Computed values

crystal & symmetry & system & experiment & theory & remark & net spin moment [Bohr magnetons per atom] \\
\hline
VMg$_{2}$O$_{3}$ & Immm & - & - & GGA-PBEsol & - & 0.0 \\
MnPdLaGe$_{2}$ & F222 & - & - & DFT-LDA & - & 0.7 \\
Co$_{2}$ZrP$_{2}$ & I4/mmm & - & - & HSE12 & - & 0.3 \\
Cu$_{4}$FeS$_{4}$ & I$\bar{4}$2m & external pressure of 4.5 GPa & - & r2SCAN+rVV10 & - & 0.4 \\
SrCrF6 & R-3m & - & - & r²SCAN & - & 0.2 \\
IrRuMnNb & F$\bar{4}$3m & - & - & GGA-PBEsol & - & 1.2 \\
Y2MnZnC & P4/mmm & - & - & GGA-PBEsol & - & 0.2 \\
Heusler SnCo$_{2}$Hf & Fm$\bar{3}$m & - & saturation moment per atom 0.3875 μB & HISS & - & 0.6 \\
CrPb2 & P6222 & - & - & AM05 & not the ground state & 1.4 \\
Co$_{4}$CuNb & F$\bar{4}$3m & - & - & GGA-PBEsol & - & 0.5 \\
manganese gallium selenide & I$\bar{4}$ & - & - & B3LYP & - & 0.7 \\
Co$_{3}$GeAl$_{2}$ & P4/mmm & - & - & r²SCAN & - & 0.3 \\
Ru$_{3}$FeSc$_{4}$ & Im$\bar{3}$m & - & - & r²SCAN & - & 0.3 \\
ZrHfCoFeMn$_{2}$Si$_{4}$ & P2 & - & - & r2SCAN+rVV10 & - & 0.8 \\
EuAs2O4I & P4/mmm & - & - & r²SCAN & - & 0.8 \\
HfMnCuRh & F-43m & on the lattice of HfMnIrRh & - & GGA-PBEsol & - & 1.0 \\
copper iron selenide & P$\bar{4}$m2 & - & - & HSE & not the ground state & 1.2 \\
antiperovskite InCo$_{3}$N & - & cell parameters taken from Co$_{3}$PdN & - & vdW-DF-cx & - & 0.5 \\
CuRb$_{2}$F$_{5}$ & P4/mmm & - & - & PBEsol+SOC & not the ground state & 0.1 \\
CsOsF6 & R-3m & +1.2% shear strain between [1-100] and [11-20] & - & PBEsol+SOC & - & 0.4 \\
AuPd$_{4}$Fe & Pmmm & - & - & HISS & - & 0.7 \\
2H-vanadium ditelluride & - & cell parameters taken from MoTe$_{2}$ & - & rVV10 & - & 0.3 \\
Al$_{2}$Mn$_{2}$Ge & P$\bar{3}$m1 & - & - & r2SCAN+SOC & - & 1.0 \\
Ni$_{2}$Co$_{2}$GeSi & P4mm & - & - & DFT-LDA & - & 0.0 \\